DFT results

r2SCAN gives TlMg12Zn3Se16 (I-43m) a calculated density of 3.88 g cm⁻³, an energy above the convex hull of competing phases of 37 meV per atom and a cohesive energy of 3.36 eV atom⁻¹. r2SCAN gives hexagonal InN a calculated density of 6.86 g cm⁻³ and a cohesive energy of 3.69 eV atom⁻¹. As measured, it has a density of 6.81 g/cm³ (298 K) and a cohesive energy of 3.86 eV per atom (heats of formation). r2SCAN gives Ta5Ru6Sn(20-1) surface (#10) a vacuum work function of 4.5 eV. RPBE gives Ru4Ir6Sb11Te9(001) surface (#1) an adsorption energy of OH calculated with the RPBE functional of 1.03 eV, an adsorption energy of OOH calculated with the RPBE functional of 4.09 eV and a RPBE adsorption energy difference (OH minus OOH) of -3.05 eV. r²SCAN+U gives Co7CrAs16O48 (#12) a magnetization M of 0.0 Bohr magnetons per atom. r2SCAN gives Gd6O(CO3)6(OH)4 (#143) (remark: the magnetic order is undecided) a highest magnetic moment on any atom of 6.89 μ_B and a magnetization of 0.40 T. r2SCAN gives Ti3ON3 (#217) an elongation of the equilibrium crystal shape of 1, an equilibrium morphology flatness of 1, a Wulff area fraction of the main facet family of 75 %, a Wulff-shape surface energy Σγ_hkl A_hkl/ΣA_hkl of 1.16 J/m², a formation energy at a particle size of 5 nm of -1.970 eV atom⁻¹ and an equilibrium morphology sphericity of 0.88. r²SCAN+rVV10 gives Li3Zn4GaAl2Si10S10 (#12) a magnetization M of 0.0 Bohr magnetons per atom. r2SCAN gives Ti4WGe5Sb5 (#85) a formation energy per atom of -0.3 eV atom⁻¹. r²SCAN+rVV10 predicts that RbAgSiTe3 (#12) has a formation energy per atom of -0.4 eV atom⁻¹. r2SCAN gives CuAl(210) surface (#198) a surface energy of 1.0 J/m². r2SCAN predicts that Ag3AsO4 (#121) has a formation energy per atom of -0.7 eV atom⁻¹. As measured, Ag3AsO4 (P-43n) has a formation enthalpy of -634 kJ/mol (powder, 298 K, tabulated standard enthalpy). r2SCAN predicts that Li47MoO24 (#6) has a computed bandgap of 1.4 eV. r²SCAN+rVV10 predicts that Li2CdGeSe2S2(010) surface (#31) (against: water) has an ionization potential (semilocal DFT) of 6.11 eV and an electron affinity at the semilocal level of 3.56 eV. r2SCAN gives Hf2Ni2AlSb(101) surface (#122) (nonmagnetic calculation) a surface energy of 2.0 J/m². r2SCAN gives Mn5Co6Si(123) surface (#71) a vacuum work function of 4.5 eV.